Compound & Symmetry & Case & Method & Remark & Result & experiment \\
\hline
In₂O₃ & P-3m1 & - & DFT-PBEsol & doubtful & hole mass (harmonic mean over directions) 1.484 m_e & - \\
tiemannite (HgSe) & - & (001) biaxial strain, ε = +1.5% & DFT-PBEsol & - & energy relative to the unstrained cell 1.401 meV/atom; mean in-plane stress, positive in tension 0.534 GPa & - \\
B2 RhAl & Pm-3m & - & DFT-PBE & - & density of states within about 0.2 eV of the Fermi level 0.270 states/eV per atom; mean Fermi velocity 5.705 10⁵ m/s & - \\
Li₂Co₃TaO₈ & R-3m & [0001] axis strained uniaxially by +2% & DFT-PBEsol & - & volume 9.6 Å³ per atom & - \\
YIn₃O₆ & R3 & - & DFT-PBEsol & - & electron effective mass 0.26 electron masses & - \\
AuCuSn₂ & P-3m1 & [1-100] axis strained uniaxially by +0.75% & DFT-PBE & - & volume 21.5 Å³ per atom & - \\
B1 NaH & - & +1% equibiaxial strain in (001), other strain components zero & DFT (LDA) & - & calculated smallest direct gap 4.399 eV & - \\
PtHgO2 & P21/c & +2% uniaxial strain along [010] & SevenNet-0 (machine-learned potential) & doubtful: it relaxed to a cell whose proportions differ from the given one's by over 8% & energy relative to the unstrained cell 0.552 meV/atom; uniaxial stress, positive in tension 0.585 GPa & - \\
SnGeO₄ & Cmmm & [100] axis strained uniaxially by +1% & AM05 & - & volume 11.2 Å³ per atom & - \\
GeSiO₄ & C2 & [001] axis strained uniaxially by -0.5% & DFT-PBEsol & - & longest distance from Si to its first shell of neighbours 1.629 Å & - \\
LaAgPb5 & P4/mmm & - & PET-OMAD-S (machine-learned potential) & - & bulk modulus 45 GPa & - \\
Fe₃N₄ & Fd-3m & - & DFT-PBEsol & - & volume 8.6 Å³ per atom & - \\
ZrAlB4 & Pmmm & - & DFT-PBE & - & lattice constant a 3.112 Å; lattice constant b 3.422 Å; lattice constant c 5.322 Å; density 4.730 g/cm³; mean distance to the nearest neighbour 1.990 Å & - \\
3R-MoSe₂ & R3m & (0001) biaxial strain, ε = +1.5% & PBE+D3(BJ) & - & lowest optical phonon at the zone centre (negative if imaginary) 166.7 cm⁻¹ & - \\
In₃PAsSb & Cm & - & DFT-PBEsol & - & lattice constant a 14.45 Å; lattice constant b 4.354 Å; lattice constant c 6.157 Å; density 5.420 g/cm³; mean distance to the nearest neighbour 2.611 Å; β of the conventional cell 115.2 ° & - \\
LaGaO₃ & Pm-3m & - & DFT-HSE06 & - & calculated band gap 4.68 eV & LaGaO3 (Pnma): band gap 4.4 eV \\